DFT (r2SCAN) run on SrNiSn3 (space group I4mm) finished: volume = 24.5 Å³ per atom [observed: volume 24.44 Å³/atom (diffraction)]
TPSS run on Ca₂HgGe (space group Fm3̄m) finished: volume = 25.5 Å³ per atom
DFT (PBEsol) run on BaCaMgTe3 (space group Cmcm) (remark: without LO-TO splitting) finished: top zone-centre optical mode = 276 cm-1
PET-OMat-S (machine-learned potential) run on BaSrBr₂I₂ (space group Imma) finished: volume = 38.1 Å³ per atom
DFT (PBEsol) run on ScNbO₄ (space group C2/m), +0.8% biaxial strain in the (001) plane finished: volume = 13.7 Å³ per atom
hybrid DFT (HSE06) run on Ba₃ZnO₄ (space group Cmmm) finished: calculated energy band gap = 2.49 eV
Stillinger-Weber (force field) run on Hg₅S₃Te₂ (space group R3m) finished: bulk modulus B = 53 GPa
rSCAN run on CaNbNO₂ (space group P4mm) finished: calculated energy band gap = 2.41 eV [observed: CaNbNO2 (perovskite, Pnma): band gap 2.0 eV]
r²SCAN+SOC run on Ti₂Ru₃AgAl₂ (space group P4/mmm) finished: volume = 14.5 Å³ per atom
hybrid DFT (HSE06) run on SrAu3Ga2 (space group P6/mmm) finished: formation enthalpy = -0.48 eV/atom
HSE03 run on Al3BN2P2 (space group Cm) finished: volume = 13.1 Å³ per atom
DFT (PBEsol) run on Ag2HgSnS3Se (space group Cm), -2% uniaxial strain along [010] finished: ΔE vs. the undeformed cell = 1.283 meV per atom, applied uniaxial stress (σ > 0 for tension) = -0.827 GPa
DFT (PBEsol) run on CaF2 (space group P42/mnm) (remark: without LO-TO splitting) finished: top zone-centre optical mode = 429 cm-1 [observed: CaF2 (fluorite, Fm-3m): highest zone-centre phonon 320 cm⁻¹ (Raman spectroscopy)]
DFT (PBEsol) run on Ta₃Ni₂ (space group I4/mmm) (remark: doubtful: it relaxed to a cell whose proportions differ from the given one's by over 8%) finished: calculated energy band gap = 0.00 eV
DFT (r2SCAN) run on FrRb₂Ag₃Sb₂ (space group R3̄m) (remark: without LO-TO splitting) finished: top zone-centre optical mode = 196 cm-1
HSE06+BSE run on Na₂Ag₂Cl₃Br (space group P4/mmm) finished: exciton binding energy (lowest direct state) = 0.911 eV, refractive index at 589 nm including excitonic effects = 2.012
DD-PBE0 run on thortveitite-type In₂Si₂O₇, -2% uniaxial strain along [001] finished: calculated direct gap Eg,dir = 6.179 eV
DFT (r2SCAN) run on Ni₄LiSb (space group C2/m) finished: mean density of states in a window of roughly ±0.2 eV centred on EF = 0.761 states/eV per atom
hybrid DFT (HSE06) run on HfTaCu (space group P4/nmm) finished: bulk modulus B = 144 GPa
HSE03 run on MgSc₂In (space group Fm3̄m) finished: calculated energy band gap = 0.00 eV
PET-OMAD-S (machine-learned potential) run on Ga₃P₂N (space group P3m1) finished: volume = 17.0 Å³ per atom
DFT (r2SCAN) run on CoGaGe (space group F4̄3m) finished: volume = 14.5 Å³ per atom
DFT (r2SCAN) run on NaAg₃Cl₃Br (space group P4/mmm) finished: formation enthalpy = -0.97 eV/atom
r²SCANh run on CaMgSeS (space group Amm2) finished: calculated energy band gap = 3.77 eV
TM run on AgMgSbO₄ (space group I4̄) finished: electron band mass = 0.37 m0
r²SCAN+D3(BJ) run on Cs₂N₃I (space group P4/mbm) finished: one-third of the trace of the high-frequency dielectric tensor = 2.865, polarization-averaged long-wavelength refractive index = 1.693, birefringence (ne − no) = -0.107
CHGNet 0.3.0 (machine-learned potential) run on AlCuN (space group P4/nmm), at 12 GPa finished: lowest zone-center optical phonon frequency (negative if imaginary) = -49.74 cm-1
PET-OMAD-S (machine-learned potential) run on YZrF₆ (space group Fm3̄m) finished: lowest zone-center optical phonon frequency (negative if imaginary) = 35.96 cm-1
hybrid DFT (HSE06) run on CaInN (space group P4/nmm) finished: bulk modulus B = 76 GPa
GW (G₀W₀@PBE) run on tetragonal zircon BiVO₄ finished: calculated energy band gap = 4.12 eV
HSE12s+SOC run on Sn₂GeSi₇ (space group R3m) finished: calculated direct gap Eg,dir = 0.667 eV
DFT (LDA) run on RbAgTe (space group P6̄m2) finished: electron band mass = 0.07 m0